GGA-PBEsol gives a thin film exposing the (11-20) face of BaNiF6 (about 11 Å thick, with Br for the outermost F) a density of states within about 0.2 eV of the Fermi level of 0.515 states/eV per atom, a spin polarisation near the Fermi level of -14.49 % and a largest spin moment on one atom of 1.706 μB.
r2SCAN+SOC predicts that the (110) surface of Sc3TiIr4 in P4/mmm (4.4 Å film) has a density of states within about 0.2 eV of the Fermi level of 0.568 states/eV per atom.
r²SCAN predicts that V5Ni in Cmmm has a density of states within about 0.2 eV of the Fermi level of 1.088 states/eV per atom.
BLYP predicts that the (001) surface of RhPt2Pd8 in C2/m (5.9 Å film) has a density of states within about 0.2 eV of the Fermi level of 2.113 states/eV per atom.
r²SCAN gives the (11-20) surface of PtCu4Ga in P-3m1, no. 164 (8.3 Å film) a density of states within about 0.2 eV of the Fermi level of 0.323 states/eV per atom.
HSE gives the (110) surface of In5AlAs3Sb3 in Amm2, no. 38 (8.2 Å film) a density of states within about 0.2 eV of the Fermi level of 0.221 states/eV per atom.
r²SCAN predicts that the (001) surface of MgRhZn in I4/mmm (13.6 Å film) (remark: doubtful) has a density of states within about 0.2 eV of the Fermi level of 0.443 states/eV per atom.
GGA-PBEsol gives the (101) surface of Hf4SnGe in P4/mcc (4.2 Å film) a density of states within about 0.2 eV of the Fermi level of 1.255 states/eV per atom.
HSE predicts that PtAg8 in I4/mmm, no. 139 has a density of states within about 0.2 eV of the Fermi level of 0.211 states/eV per atom.
HSE predicts that CeRuSiH in P4/nmm, no. 129 has a density of states within about 0.2 eV of the Fermi level of 0.239 states/eV per atom, a spin polarisation near the Fermi level of 18.88 % and a largest spin moment on one atom of 0.897 μB. In experiments on it, the ordered moment is 1.68 μB (for Ce, 1.5 K, neutron powder diffraction).
GGA-PBEsol gives the (010) surface of NbMoAl6 in C2/m, no. 12 (3.9 Å film) a density of states within about 0.2 eV of the Fermi level of 0.923 states/eV per atom and a largest spin moment on one atom of 0.000 μB.
HISS predicts that the (001) surface of Fe2Pd5 in C2/c, no. 15 (7.0 Å film) has a density of states within about 0.2 eV of the Fermi level of 0.266 states/eV per atom and a spin polarisation near the Fermi level of -2.40 %.
LDA predicts that the (100) surface of Hf2Sn in I4/mcm, no. 140 (13.6 Å film) (remark: doubtful) has a density of states within about 0.2 eV of the Fermi level of 0.637 states/eV per atom.
GGA-PBEsol predicts that the (11-20) surface of BaLaPd2P2 in P-3m1, no. 164 (4.2 Å film) (remark: doubtful) has a density of states within about 0.2 eV of the Fermi level of 1.144 states/eV per atom.
GGA-PBEsol predicts that the (110) surface of Ta2MoPd in P4/mmm, no. 123 (6.9 Å film) (remark: doubtful) has a density of states within about 0.2 eV of the Fermi level of 0.719 states/eV per atom.
HSE gives a (10-10) film of Sc3IrGa2Al3 (about 12 Å thick (on the ordered crystal's own axes), with Si for the outermost Ga) a density of states within about 0.2 eV of the Fermi level of 0.325 states/eV per atom.